First-principles data

formula  symmetry  method  result  expt.
BaMg₂As₂  I4/mmm  r2SCAN  stiffness matrix element C33 74.79 GPa; stiffness matrix element C44 12.07 GPa; Poisson's ratio (Hill) 0.279; longitudinal acoustic velocity (polycrystalline average) 4.186 km/s; aggregate shear-wave velocity V_S 2.316 km/s; Debye temperature derived from elastic moduli 259.9 K  -
YAgSe₂  P4̄2₁m  PBEsol  stiffness matrix element C33 76.48 GPa; stiffness matrix element C44 30.22 GPa; Poisson's ratio (Hill) 0.288; longitudinal acoustic velocity (polycrystalline average) 3.908 km/s; aggregate shear-wave velocity V_S 2.131 km/s; Debye temperature derived from elastic moduli 247.2 K  -
TiNbAlN  P6̄m2  PBEsol  stiffness matrix element C33 326.8 GPa; stiffness matrix element C44 139.1 GPa; Poisson's ratio (Hill) 0.232; longitudinal acoustic velocity (polycrystalline average) 7.739 km/s; aggregate shear-wave velocity V_S 4.569 km/s; Debye temperature derived from elastic moduli 634.8 K  -
KIn₂TaSe₄  I4̄2m  N12  stiffness matrix element C33 25.71 GPa; stiffness matrix element C44 4.36 GPa; frequency of the highest optical mode at Γ in the computed cell 274.1 cm-1; Poisson's ratio (Hill) 0.305; longitudinal acoustic velocity (polycrystalline average) 2.349 km/s; aggregate shear-wave velocity V_S 1.244 km/s  -
LiInTe2  P-3m1  GAM  stiffness matrix element C33 37.81 GPa; stiffness matrix element C44 3.11 GPa; Poisson's ratio (Hill) 0.396; longitudinal acoustic velocity (polycrystalline average) 2.452 km/s; aggregate shear-wave velocity V_S 1.017 km/s; Debye temperature derived from elastic moduli 110.0 K  -
MgPdO₃  R3̄  PBEsol  stiffness matrix element C33 222.1 GPa; stiffness matrix element C44 82.49 GPa; Poisson's ratio (Hill) 0.308; longitudinal acoustic velocity (polycrystalline average) 6.893 km/s; aggregate shear-wave velocity V_S 3.634 km/s; Debye temperature derived from elastic moduli 552.9 K  -
Ir₂CuAl₆  P3̄m1  PBEsol  stiffness matrix element C33 188.3 GPa; stiffness matrix element C44 36.87 GPa; Poisson's ratio (Hill) 0.359; longitudinal acoustic velocity (polycrystalline average) 5.093 km/s; aggregate shear-wave velocity V_S 2.390 km/s; Debye temperature derived from elastic moduli 315.2 K  -
Pb₃HgSe₄  P4/mmm  PBEsol  stiffness matrix element C33 109.7 GPa; stiffness matrix element C44 13.55 GPa; Poisson's ratio (Hill) 0.315; longitudinal acoustic velocity (polycrystalline average) 3.148 km/s; aggregate shear-wave velocity V_S 1.635 km/s; Debye temperature derived from elastic moduli 181.5 K  -
NaAg2TlCl6  R3  WC  stiffness matrix element C33 33.96 GPa; stiffness matrix element C44 6.80 GPa; Poisson's ratio (Hill) 0.404; longitudinal acoustic velocity (polycrystalline average) 3.031 km/s; aggregate shear-wave velocity V_S 1.217 km/s; Debye temperature derived from elastic moduli 140.7 K  -
Ba3PbZr2O9  P-3m1  PBEsol  stiffness matrix element C33 249.5 GPa; stiffness matrix element C44 90.69 GPa; Poisson's ratio (Hill) 0.262; longitudinal acoustic velocity (polycrystalline average) 6.098 km/s; aggregate shear-wave velocity V_S 3.463 km/s; Debye temperature derived from elastic moduli 465.8 K  -
Zr₃Ir₂PdAl₃  P6̄2m  PBEsol  stiffness matrix element C33 168.3 GPa; stiffness matrix element C44 98.83 GPa; Poisson's ratio (Hill) 0.351; longitudinal acoustic velocity (polycrystalline average) 5.128 km/s; aggregate shear-wave velocity V_S 2.458 km/s; Debye temperature derived from elastic moduli 319.5 K  -
TiRh4Zn2Ge  P4/mmm  PBEsol  stiffness matrix element C33 265.3 GPa; stiffness matrix element C44 98.60 GPa; Poisson's ratio (Hill) 0.338; longitudinal acoustic velocity (polycrystalline average) 5.617 km/s; aggregate shear-wave velocity V_S 2.780 km/s; Debye temperature derived from elastic moduli 390.9 K  -
V7Re  I4/mmm  PBEsol  stiffness matrix element C33 335.1 GPa; stiffness matrix element C44 32.28 GPa; Poisson's ratio (Hill) 0.398; longitudinal acoustic velocity (polycrystalline average) 5.769 km/s; aggregate shear-wave velocity V_S 2.376 km/s; Debye temperature derived from elastic moduli 339.8 K  -
ZrPd₆In  P4/mmm  PBEsol  stiffness matrix element C33 243.3 GPa; stiffness matrix element C44 96.70 GPa; Poisson's ratio (Hill) 0.323; longitudinal acoustic velocity (polycrystalline average) 4.991 km/s; aggregate shear-wave velocity V_S 2.552 km/s; Debye temperature derived from elastic moduli 340.3 K  -
PtSi  P4/nmm  r2SCAN  stiffness matrix element C33 442.6 GPa; stiffness matrix element C44 98.48 GPa; Poisson's ratio (Hill) 0.306; longitudinal acoustic velocity (polycrystalline average) 4.942 km/s; aggregate shear-wave velocity V_S 2.613 km/s; Debye temperature derived from elastic moduli 356.2 K  -
WNbMoAl  P4mm  PBEsol  stiffness matrix element C33 260.1 GPa; stiffness matrix element C44 86.37 GPa; directionally averaged bare plasma frequency 4.372 eV; in-plane Drude plasma frequency 4.299 eV; intraband plasma energy for polarisation parallel to the c axis 4.516 eV; (ρλ)_avg over directions 9.410 10⁻¹⁶ Ω m²  -
YScGa  P4/nmm  HSE06  stiffness matrix element C33 144.6 GPa; stiffness matrix element C44 46.11 GPa; Poisson's ratio (Hill) 0.242; longitudinal acoustic velocity (polycrystalline average) 5.096 km/s; aggregate shear-wave velocity V_S 2.972 km/s; Debye temperature derived from elastic moduli 339.0 K  -
Zr4PtGa  I422  PBEsol  stiffness matrix element C33 160.6 GPa; stiffness matrix element C44 43.44 GPa; directionally averaged bare plasma frequency 2.755 eV; in-plane Drude plasma frequency 2.070 eV; intraband plasma energy for polarisation parallel to the c axis 3.768 eV; (ρλ)_avg over directions 18.19 10⁻¹⁶ Ω m²  -
W₄Ti₃  R3m  PBEsol  stiffness matrix element C33 341.9 GPa; stiffness matrix element C44 71.82 GPa; Poisson's ratio (Hill) 0.339; longitudinal acoustic velocity (polycrystalline average) 4.931 km/s; aggregate shear-wave velocity V_S 2.435 km/s; Debye temperature derived from elastic moduli 325.3 K  -
KRhSe2  R-3m  HSE06  stiffness matrix element C33 74.53 GPa; stiffness matrix element C44 28.51 GPa; Poisson's ratio (Hill) 0.265; longitudinal acoustic velocity (polycrystalline average) 4.326 km/s; aggregate shear-wave velocity V_S 2.446 km/s; Debye temperature derived from elastic moduli 285.9 K  -
Mg5OTe4  I-4m2  PBEsol  stiffness matrix element C33 71.32 GPa; stiffness matrix element C44 10.33 GPa; Poisson's ratio (Hill) 0.351; longitudinal acoustic velocity (polycrystalline average) 4.057 km/s; aggregate shear-wave velocity V_S 1.944 km/s; Debye temperature derived from elastic moduli 217.4 K  -
ScHfAl  P4/nmm  PBEsol  stiffness matrix element C33 163.1 GPa; stiffness matrix element C44 10.54 GPa; directionally averaged bare plasma frequency 2.800 eV; in-plane Drude plasma frequency 2.921 eV; intraband plasma energy for polarisation parallel to the c axis 2.540 eV; (ρλ)_avg over directions 18.33 10⁻¹⁶ Ω m²  -
NbCoIrSi2  I-4m2  PBEsol  stiffness matrix element C33 409.1 GPa; stiffness matrix element C44 75.00 GPa; Poisson's ratio (Hill) 0.313; longitudinal acoustic velocity (polycrystalline average) 6.116 km/s; aggregate shear-wave velocity V_S 3.193 km/s; Debye temperature derived from elastic moduli 444.3 K  -
TaWMoN₃  R3  PBEsol  stiffness matrix element C33 780.2 GPa; stiffness matrix element C44 164.0 GPa; directionally averaged bare plasma frequency 6.254 eV; in-plane Drude plasma frequency 6.017 eV; intraband plasma energy for polarisation parallel to the c axis 6.703 eV; (ρλ)_avg over directions 7.263 10⁻¹⁶ Ω m²  -
CuNi₂Al₃  P4/mmm  r2SCAN  stiffness matrix element C33 214.5 GPa; stiffness matrix element C44 127.5 GPa; Poisson's ratio (Hill) 0.296  -
Ag₂Ni₃Zn  P4/mmm  PBEsol  stiffness matrix element C33 175.8 GPa; stiffness matrix element C44 99.84 GPa; Poisson's ratio (Hill) 0.364; longitudinal acoustic velocity (polycrystalline average) 4.830 km/s; aggregate shear-wave velocity V_S 2.235 km/s; Debye temperature derived from elastic moduli 320.6 K  -
Al₆N₅P  P31m  PBEsol  stiffness matrix element C33 318.4 GPa; stiffness matrix element C44 87.34 GPa; Poisson's ratio (Hill) 0.264; longitudinal acoustic velocity (polycrystalline average) 9.841 km/s; aggregate shear-wave velocity V_S 5.570 km/s; Debye temperature derived from elastic moduli 811.8 K  -
calcite CaCO₃  -  PBEsol  stiffness matrix element C33 85.89 GPa; stiffness matrix element C44 34.71 GPa; Poisson's ratio (Hill) 0.323; longitudinal acoustic velocity (polycrystalline average) 6.764 km/s; aggregate shear-wave velocity V_S 3.458 km/s; Debye temperature derived from elastic moduli 501.1 K  C33 = 84 GPa (calcite), C44 = 33.5 GPa (calcite), Poisson's ratio = 0.31 (calcite, isotropic average), longitudinal speed of sound = 6.64 km/s (calcite, isotropic average), transverse speed of sound = 3.44 km/s (from the bulk and shear moduli), Debye temperature = 498.6 K (calcite, single crystal, 298 K, from elastic constants, Hill average from single-crystal elastic constants, ultrasonic pulse)
HfSeH₂  R3m  LDA  stiffness matrix element C33 284.5 GPa; stiffness matrix element C44 60.92 GPa; Poisson's ratio (Hill) 0.231; longitudinal acoustic velocity (polycrystalline average) 4.956 km/s; aggregate shear-wave velocity V_S 2.930 km/s; Debye temperature derived from elastic moduli 430.4 K  -
Al2BAs3  I-4m2  PBEsol  stiffness matrix element C33 157.7 GPa; stiffness matrix element C44 57.92 GPa; Poisson's ratio (Hill) 0.259; empirically estimated Vickers hardness 7.459 GPa; longitudinal acoustic velocity (polycrystalline average) 6.103 km/s; aggregate shear-wave velocity V_S 3.479 km/s  -
YFe2Ga2C  P4/mmm  PBEsol  stiffness matrix element C33 253.2 GPa; stiffness matrix element C44 106.7 GPa; Poisson's ratio (Hill) 0.223; longitudinal acoustic velocity (polycrystalline average) 6.632 km/s; aggregate shear-wave velocity V_S 3.960 km/s; Debye temperature derived from elastic moduli 552.3 K  -
Cs₂KRbS₂  P4̄m2  HSE03+SOC  stiffness matrix element C33 28.66 GPa; stiffness matrix element C44 3.90 GPa; Poisson's ratio (Hill) 0.340; longitudinal acoustic velocity (polycrystalline average) 2.784 km/s; aggregate shear-wave velocity V_S 1.371 km/s; Debye temperature derived from elastic moduli 132.4 K  -